Pt1 Ta1 (P4/mmm, no. 123)
functional: MACE-MPA-0 (machine-learned potential)
volume: 16 Å³ per atom

Zr2Si2TeSe (P4mm)
functional: PET-OMat-S (machine-learned potential)
volume: 21 Å³ per atom

B2 ScZn (Pm-3m)
functional: MACE-MPA-0 (machine-learned potential)
volume: 19 Å³ per atom
measured: volume 18.80 Å³/atom (diffraction)

Ti3V2Al (Cmmm)
functional: GGA-PBEsol
volume: 15 Å³ per atom

Sr6Sn2O (P-3m1)
functional: GGA-PBEsol
volume: 31 Å³ per atom

Ge1 Mn8 (I4/mmm, no. 139)
functional: vdW-DF2
volume: 12 Å³ per atom

Ge4 Mo2 V1 Zr3 (Amm2, no. 38)
functional: PET-OMat-S (machine-learned potential)
volume: 17 Å³ per atom

Sc3Ir2In3 (P-62m)
functional: GGA-PBEsol
volume: 19 Å³ per atom

In1 La1 Mg1 Sr1 (P4mm, no. 99)
functional: GGA-PBEsol
volume: 32 Å³ per atom

ordered Hf<sub>1.5</sub>Ti<sub>0.5</sub>MoC<sub>2</sub>N (C2, no. 5)
functional: TM
volume: 11 Å³ per atom

Ba3 Hg1 Mg3 N3 Sr3 Zn2 (Pmmm, no. 47)
functional: PET-OMat-S (machine-learned potential)
volume: 27 Å³ per atom

barium molybdate (P2<sub>1</sub>/m, no. 11)
functional: r²SCAN
volume: 17 Å³ per atom
measured: BaMoO4 (I41/a): volume 16.67 Å³/atom (298 K, diffraction)

Cu2SiTe3 (Cm)
functional: GGA-PBEsol
volume: 26 Å³ per atom

Ba6 Ir1 Pt1 (R-3, no. 148)
functional: PET-OMat-S (machine-learned potential)
volume: 49 Å³ per atom

Cs1 Se2 Y1 (R-3m, no. 166)
functional: GGA-PBEsol
volume: 31 Å³ per atom

Ca1 Rh1 Sb2 (R3m, no. 160)
functional: PET-OMat-S (machine-learned potential)
volume: 25 Å³ per atom

Zr4TeSe3 (Pmm2)
functional: GGA-PBEsol
volume: 20 Å³ per atom

La1 O6 Sr2 Ta1 (C2/m, no. 12)
functional: HSE
volume: 15 Å³ per atom

ordered Ba<sub>2</sub>Al<sub>0.5</sub>In<sub>0.5</sub>SnAs (Pm, no. 6)
functional: GGA-PBEsol
volume: 36 Å³ per atom

Ge1 Si2 (I4<sub>1</sub>/amd, no. 141)
functional: r²SCAN
volume: 21 Å³ per atom

Hf1 Ni2 Si1 (Pmma, no. 51)
functional: r²SCAN
volume: 13 Å³ per atom

Cu3Au-type ScIr<sub>3</sub>
functional: SOGGA
volume: 15 Å³ per atom

Cs2 H2 Pd1 (I4/mmm, no. 139)
functional: r²SCAN
volume: 27 Å³ per atom

BaVNiP2 (I-4m2)
functional: PET-OMat-S (machine-learned potential)
volume: 20 Å³ per atom

barium stannate (R-3c, no. 167)
functional: MACE-MPA-0+D3(BJ) (machine-learned potential)
volume: 14 Å³ per atom
measured: BaSnO3 (Pm-3m): volume 13.87 Å³/atom (diffraction)

Ni3 Pt1 (R-3m, no. 166)
functional: MACE-MPA-0 (machine-learned potential)
volume: 12 Å³ per atom

Zn4C4PN7 (P1)
functional: GGA-PBEsol
volume: 14 Å³ per atom

Nd1 P2 Rh2 (P4/nmm, no. 129)
functional: mBEEF
remark: doubtful: the cell isn't fully relaxed
volume: 16 Å³ per atom

Ag2 Au1 C3 Ni9 (P-3m1, no. 164)
functional: r²SCAN
remark: doubtful
volume: 11 Å³ per atom

O6 S2 Se1 Yb6 (P-31m, no. 162)
functional: GGA-PBEsol
volume: 15 Å³ per atom

Al4 Ge1 Rh1 (I4<sub>1</sub>/amd, no. 141)
functional: MACE-MPA-0 (machine-learned potential)
volume: 18 Å³ per atom

ordered Hf<sub>0.5</sub>Ti<sub>1.5</sub>IrAl<sub>8</sub> (I4mm, no. 107)
functional: PET-OMat-S (machine-learned potential)
volume: 17 Å³ per atom